Simulation summary

Crystal; Symmetry; System; Theory; Remark; Result; lab value
monoclinic NbTe2; C2/m; Mg substituting for Nb (site 2 of 2), 1 in 9; vdW-DF2; -; average DOS within approximately ±0.4 eV of the Fermi level 0.581 states/eV per atom; -
RuRh₃; I4/mmm, no. 139; -; DFT (PBEsol); without LO-TO splitting; highest Γ-point phonon frequency 230 cm-1; -
Ba₃NiO₄; R3̄c, no. 167; Lu-for-Ba substitution, 1 in every 12 substituted; N12; doubtful: it includes the strain energy of another functional's geometry; substitutional energy -1.14 eV; -
GeSi₃C₃Sn; P3m1, no. 156; P-for-Si substitution (site 2 of 6), 5.56% P-doped; GFN1-xTB (tight binding); -; average DOS within approximately ±0.4 eV of the Fermi level 0.121 states/eV per atom; -
AuBi₂Sb; R3̄m, no. 166; -; DFT (PBEsol); -; "average DOS within approximately ±0.2 eV of the Fermi level 0.465 states/eV per atom; mean carrier speed at the Fermi energy 12.04 10⁵ m/s"; -
Cd₂HgS₃; Cm, no. 8; neutral Hg vacancy defect (site 2 of 2), supercell of 36 atoms; HSE06 hybrid DFT; doubtful: the run may have ended in a false, metastable or unconverged electronic or spin state; "calculated widest gap in the density of states around E_F 1.752 eV; calculated energy gap between occupied and unoccupied states 0.000 eV"; -
LiBa₂CuP₂(112̄0) surface; P6̄m2, no. 187; 10.7 Å thick; r2SCAN meta-GGA; -; E_vac − E_VBM 3.02 eV; -
Na2AgSbCl6; R3; Mn substituting for Ag, 1 in 4; DFT-LDA; -; "total spin magnetic moment of the cell 4 Bohr magnetons; largest on-site spin moment 4.519 Bohr magnetons"; -
CaTi2O4-type MgCr₂O₄; -; -; MS-B86bl; not the ground state; "calculated widest gap in the density of states around E_F 1.235 eV; calculated energy gap between occupied and unoccupied states 1.235 eV"; MgCr2O4 (Fd-3m): optical gap 1.95 eV (nanostructure, diffuse reflectance)
Cd₆S₅Se; R3, no. 146; Zn-for-Cd substitution (site 1 of 4), 1 in every 12 substituted; MACE-MPA-0 (machine-learned potential); -; substitutional energy -0.23 eV; -
YAu₂Ga₂; I4/mmm, no. 139; Li-for-Ga substitution, 1 in every 10 substituted; HSE06 hybrid DFT; -; average DOS within approximately ±0.4 eV of the Fermi level 0.382 states/eV per atom; -
cubic CaSiO₃ perovskite; Pm3̄m, no. 221; -; r2SCAN meta-GGA; -; volume per atom 9.1 Å³ per atom; CaSiO3 (P-1): volume 13.23 Å³/atom (diffraction)
Nb5Te4; I4/m; (110) surface, 7.3 Å film; DFT (PBEsol); -; surface formation energy 0.61 J/m2; -
Zr₃Ta₄C₇; P1̄, no. 2; neutral C vacancy defect (site 1 of 4), supercell of 42 atoms; r2SCAN meta-GGA; -; "average outward breathing displacement of the defect's nearest neighbours 0.135 angstrom; max. displacement of host atoms 0.147 angstrom"; -
Sc₂Te₃; P1̄, no. 2; neutral Te vacancy defect (5-fold site), supercell of 30 atoms; DFT-LDA; doubtful: the moment doesn't fit the electron count, so bands are partly filled on this k-mesh; "total spin magnetic moment of the cell 0.829 Bohr magnetons; largest on-site spin moment 0.203 Bohr magnetons"; -
V₂Co₃Pt; Cmmm, no. 65; -; MACE-MPA-0 (machine-learned potential); -; volume per atom 12.3 Å³ per atom; -
La₃AgAl₃Ge₂; P31m, no. 157; neutral Al vacancy defect, 27-atom simulation cell, with respect to the elemental phases; DFT-LDA; doubtful: it includes the strain energy of another functional's geometry; formation energy 1.27 eV; -
Mn₆Co₅Ni(0 0 1) surface; Immm, no. 71; 12.0 Å thick; HISS; -; net spin moment 2.66 μ_B/atom; -
SrCuGe; P-6m2; (11-20) surface, 6.2 Å film; DFT (PBEsol); -; vacuum work function 3.28 eV; -
V₃CoNi₂Si₃; P3m1, no. 156; -; WC; -; average DOS within approximately ±0.4 eV of the Fermi level 0.855 states/eV per atom; -
ordered ZnSe₀.₇₅Te₀.₂₅; I4̄2m, no. 121; neutral Te interstitial, 32-atom simulation cell, with respect to the elemental phases; AM05; doubtful: it includes the strain energy of another functional's geometry; formation energy 2.65 eV; -
La₂Cr₂CSi₂; I4/mmm, no. 139; -; SevenNet-0 (machine-learned potential); -; volume per atom 18.9 Å³ per atom; -
Ta₂Nb₃C₄; C2/m, no. 12; neutral Ta-on-Nb antisite (6-fold site), 27-atom simulation cell, with respect to the elemental phases; GAM; doubtful: it includes the strain energy of another functional's geometry; formation energy -0.09 eV; -
Cd5S3Te2; R3m; (11-20) surface, 4.3 Å film; HISS; -; calculated band gap 3.23 eV; CdS0.6Te0.4 (alloy): optical gap 1.54 eV (film, direct allowed transition, Tauc plot)
marcasite-type RuN₂; -; -; PBEsol+DMFT; -; "largest persistent d-electron local moment in the paramagnet 0.133 Bohr magnetons; max. d-shell μ_inst 1.467 Bohr magnetons; quasi-particle mass in units of the bare band mass 1.196"; -
BaSrPtSi; R3m; -; DFT (PBEsol); -; lowest Γ-point phonon frequency excluding acoustic modes (imaginary reported as negative) 65.63 cm-1; -
ordered Ga₀.₂₅Al₀.₇₅As; P3m1, no. 156; Sn-for-Ga substitution (site 2 of 2), 25% Sn-doped; B3LYP; doubtful; "total spin magnetic moment of the cell 0.500 Bohr magnetons; largest on-site spin moment 0.088 Bohr magnetons"; -
ScZnCrO₄; Imma, no. 74; neutral Sc-on-Zn antisite, supercell of 28 atoms; LDA+U; doubtful; "total spin magnetic moment of the cell 0.007 Bohr magnetons; largest on-site spin moment 3.120 Bohr magnetons"; -
Sc₂WRh₉; P4/mmm, no. 123; Nb-for-W substitution, 1 in every 4 substituted; r2SCAN meta-GGA; -; average DOS within approximately ±0.4 eV of the Fermi level 0.821 states/eV per atom; -
Fr2Ni3Te4; Fmmm; (110) surface, 5.7 Å film; r²SCAN+rVV10; -; surface formation energy 0.61 J/m2; -
La₂HfO₅; Cmcm, no. 63; Y-for-La substitution, 1 in every 8 substituted; HSE06 hybrid DFT; -; "calculated widest gap in the density of states around E_F 5.138 eV; calculated energy gap between occupied and unoccupied states 5.138 eV"; -
ordered In₀.₇₅Al₀.₂₅Sb; C2, no. 5; -; DFT-LDA; -; calculated energy gap between occupied and unoccupied states 0.059 eV; -